Computed values

Formula & Symmetry & Case & Functional & Remark & Result & measured \\
\hline
NaAg2AlF6 & Fm-3m & at 4.5 GPa & TASK & - & conduction-band effective mass 0.55 mₑ & - \\
Na₂TlNbO₄ & I4̄2m & +1% isotropic strain within the (110) plane & DFT (PBEsol) & - & conduction-band effective mass 0.65 mₑ & - \\
Ta₅VRhNi & P1 & - & r2SCAN meta-GGA & - & V/N 16 Å³ per atom & - \\
RaSrSTe & R3m & in the BaSrSTe lattice & HSE06 hybrid DFT & - & θD^el 207.4 K & - \\
LiReO4 & I41cd & - & DFT (PBEsol) & - & single-crystal elastic constant C33 39.36 GPa; single-crystal elastic constant C44 13.78 GPa; Poisson's ratio νH in the Hill approximation 0.329; longitudinal wave velocity of the polycrystalline aggregate 2.866 km s⁻¹; aggregate shear-wave velocity VS 1.447 km s⁻¹; θD^el 196.3 K & - \\
Sc2InS & R-3m & +3% uniaxial strain along [1-100], other dimensions held & HSE06 hybrid DFT & - & calculated band gap 0.0 eV & - \\
Sr4SeTe3 & Cmmm & on the lattice of Ca4SeTe3 & DFT (PBEsol) & - & average nearest-neighbor distance ⟨dNN⟩ 3.064 angstrom; mean distance d_avg of the 6 nearest atoms from the Sr site 3.100 angstrom & - \\
Zr₄Cr₃C₂N₅ & R3m & - & DFT-LDA & doubtful: it includes the strain energy of another functional's geometry & formation enthalpy -1.3 eV atom⁻¹ & - \\
Ti4CoAl3 & Cm & +0.5% biaxial strain in the (001) plane & r2SCAN meta-GGA & - & longest Al–neighbour distance in the first coordination sphere 3.229 angstrom; out-of-plane strain normal to (001) -0.507 % & - \\
Sc2InSbO6 & R3 & on the lattice of Sc2BiSbO6 & r2SCAN meta-GGA & - & Hill-averaged shear modulus GH 37.35 GPa; VRH Young's modulus 85.12 GPa; single-crystal elastic constant C11 127.1 GPa; single-crystal elastic constant C12 37.54 GPa; single-crystal elastic constant C13 -7.50 GPa & - \\
MnFe₂Pt₂Pd & P4/mmm & - & DFT (PBEsol) & - & N(E) within ~0.2 eV of EF 0.726 states/eV per atom; near-EF spin polarization -31.08 %; largest single-site spin moment (m_max) 3.442 Bohr magnetons & - \\
Zr₃Se & Cmcm & in the Ti₃Se lattice & optB88-vdW & - & N(E) within ~0.2 eV of EF 0.576 states/eV per atom & - \\
PbBi2ZrO6 & R3 & on the lattice of CaBi2ZrO6 & HSE06 hybrid DFT & - & calculated band gap 3.2 eV & - \\
rhombohedral V₂O₃ & - & under 9 GPa pressure & r2SCAN meta-GGA & - & V/N 10 Å³ per atom & V2O3 (R-3c) at ambient pressure: volume = 9.91 Å³/atom (diffraction) \\
CaSiBr₆ & R3̄ & - & DFT (PBEsol) & - & calculated band gap 2.0 eV & - \\
InSe & I4/mmm & -3% biaxial strain in the (110) plane & HSE06 hybrid DFT & doubtful & calculated band gap 0.3 eV & unstrained InSe (phase not stated): band gap = 1.3 eV (298 K, direct, bulk) \\